Calculated properties

| formula | symmetry | case | method | remark | result | expt. |
|---|---|---|---|---|---|---|
| CCsNS | Pnma | (100) surface, 11.9 Å thick | GGA-PBEsol | - | VBM depth below vacuum 5.59 eV | - |
| 2H-S$_2$Ta | - | - | WC | - | D(E) averaged from about 0.2 eV below to about 0.2 eV above E$_F$ 0.748 states/eV per atom | - |
| SSeSn | Imma | (110) surface, 8.1 Å thick | r²SCAN | - | surface formation energy 0.33 J/m² | - |
| fluorite-type NiSi$_2$ | - | Co-for-Ni substitution (Co$_{Ni}$), 1/16 substitution | GGA-PBEsol | - | lattice parameter a 5.380 angstrom; ⟨d⟩ from the doped site to its 8 NNs 2.308 angstrom; ΔV$_{atom}$/V$_{atom}$ -0.358 % | - |
| Al$_2$GaN$_3$ | Cm | neutral N vacancy (V$_{N}$) (site 2 of 6), pure-element reservoirs, 36-atom supercell | GGA-PBEsol | - | defect formation enthalpy ΔH$_f$ 6.08 eV | - |
| MgTa2O6 | P42/mnm | - | PBE0@PBE | - | calculated minimum direct band gap 5.499 eV | optical gap = 4.28 eV (at an unstated temperature, from the absorption edge in transmission, on a single crystal) |
| GaTe | R3m | atomically thin sheet, 4L | PET-MAD-S 1.6+D3(BJ) (machine-learned potential) | - | cleaving energy 0.28 J/m² | - |
| m-O$_2$Zr | - | (001) surface, 8.0 Å thick | GGA-PBEsol | - | electron affinity (EA) 3.28 eV | O2Zr (phase not stated): electron affinity = 2.5 eV |
| InGaP2 | Pmn21 | (100) surface, 8.0 Å film | HSE06@PBE | - | electron affinity (EA) 3.75 eV | - |
| AlGaInLuO$_6$ | Cm | - | SevenNet-0 (machine-learned potential) | - | Hill shear modulus 56.99 GPa; Young's modulus E in the Hill approximation 145.3 GPa; highest Γ-point phonon frequency of the simulation cell 696.7 cm⁻¹; Poisson's ratio (Hill) 0.275; polycrystalline longitudinal sound velocity 5.235 km s⁻¹; v$_t$ (polycrystal) 2.916 km s⁻¹ | - |
| Cd$_3$S$_2$Se | P3m1 | - | GGA-PBE | - | lattice parameter a 4.244 angstrom; c lattice constant 10.41 angstrom; density 4.912 g/cm³; mean NN distance 2.578 angstrom; minimum nearest-neighbour distance 2.558 angstrom | - |
| rhombohedral HfMgP2 | R-3m | Se substitutional on P (SeP), on 1 of 14 sublattice sites | LDA | - | D(E) averaged from about 0.4 eV below to about 0.4 eV above E$_F$ 0.193 states/eV per atom | - |
| FePt | - | thin film exposing the (110) face, ~11 Å thick ({100} of the parent cubic lattice), outermost Fe replaced by Si | GGA-PBEsol | doubtful | degree of spin polarisation around E$_F$ -23.76 % | - |
| Cd5S4Se | R3m | (11-20) surface, 4.2 Å film | AM05 | - | calculated minimum direct band gap 2.388 eV | - |
| AuCu3-type Bi$_3$La | - | - | MACE-MPA-0 (machine-learned potential) | - | highest Γ-point phonon frequency of the simulation cell 85.98 cm⁻¹ | - |
| PdRu | C2/m | - | GGA-PBEsol | - | D(E) averaged from about 0.4 eV below to about 0.4 eV above E$_F$ 1.335 states/eV per atom; intraband plasma frequency ω$_p$ (isotropic average) 5.602 eV; direction-averaged ρλ 6.060 10⁻¹⁶ Ω m²; mixing energy relative to Ru and Pd in the P63/mmc structure 200.3 meV/atom | - |
| B1 FRb | - | (001) surface, 14.4 Å thick | HSE06@PBE | - | calculated minimum direct band gap 6.876 eV | bulk FRb (Fm-3m): band gap = 10.4 eV |
| Ti2CrN3 | Immm | (010) surface, 8.3 Å film | optB86b-vdW | - | net spin moment 0.37 μB per atom | - |
| ordered Li$_2$S$_{0.5}$Se$_{0.5}$ | R-3m | As-for-S substitution (As$_{S}$), 25% As doping | PBE+D3 | - | M$_{tot}$ per cell 1 μB; maximum local spin moment 0.732 μB | - |
| ordered In$_{0.25}$Ga$_{0.75}$Se$_{0.75}$S$_{0.25}$ | P3m1 | Hg-for-In substitution (Hg$_{In}$), 1/4 substitution | r2SCAN+D3(BJ) | - | calculated maximum gap around the Fermi energy 0.952 eV; calculated gap between the highest occupied and lowest unoccupied levels 0.000 eV | - |
| Bi$_3$SeTe$_2$ | P3m1 | neutral Se-on-Bi antisite (Se$_{Bi}$) (site 6 of 6), pure-element reservoirs, 36-atom supercell | PET-OMAD-S+D3(BJ) (machine-learned potential) | - | defect formation enthalpy ΔH$_f$ -0.22 eV | - |
| CaI2 | P-3m1 | - | PBE+D3(BJ) | - | highest Γ-point phonon frequency of the simulation cell 215.4 cm⁻¹ | - |
| Cd3ZnTe2S2 | Cmm2 | - | PET-MAD-S 1.6+D3(BJ) (machine-learned potential) | - | Hill shear modulus 17.32 GPa; Young's modulus E in the Hill approximation 46.76 GPa; highest Γ-point phonon frequency of the simulation cell 266.4 cm⁻¹; ΔH$_{mix}$ relative to Cd$_3$ZnTe$_4$ (P-43m) and Cd$_3$ZnS$_4$ (P-43m) 42.38 meV/atom; Poisson's ratio (Hill) 0.349; polycrystalline longitudinal sound velocity 3.729 km s⁻¹ | - |
| ordered Ge$_{1.5}$Si$_{1.5}$N$_4$ | P-6 | neutral N vacancy (V$_{N}$) (next to 3 Si), pure-element reservoirs, 28-atom supercell | GGA-PBEsol | doubtful | defect formation enthalpy ΔH$_f$ 5.69 eV | - |